DFT results

Q: What does PBE0@PBE give for an atomically thin sheet of Mo2S3Se (C2/m, #12) (thickness 1 layer)?
A: The theoretical band gap is 2.91 eV.
Measurements on Mo2S3Se (alloy, P63/mmc) find an optical gap of 1.79 eV (1 layer, photoluminescence).